InNi8Zr3 (space group No. 160)
functional: r²SCAN
volume per atom: 13.6 Å³ per atom

GaCrTaC (space group No. 164)
functional: r²SCAN
volume per atom: 13.3 Å³ per atom

GaPt2Ca (space group No. 166)
functional: r²SCAN
volume per atom: 18.1 Å³ per atom

WH (space group No. 194)
functional: r²SCAN
volume per atom: 8.8 Å³ per atom

C10H14N2O6 (space group No. 5)
functional: r2SCAN+rVV10
volume per atom: 8.3 Å³ per atom
experiment: volume 9.14 Å³/atom (163 K, diffraction)

Pd2CuBr6 (space group No. 15)
functional: r2SCAN+U+rVV10
volume per atom: 26.1 Å³ per atom

Ti4PdBi2 (space group I4/mcm)
functional: r²SCAN
volume per atom: 20.5 Å³ per atom

C21H15FO (space group No. 5)
functional: r2SCAN+rVV10
volume per atom: 9.6 Å³ per atom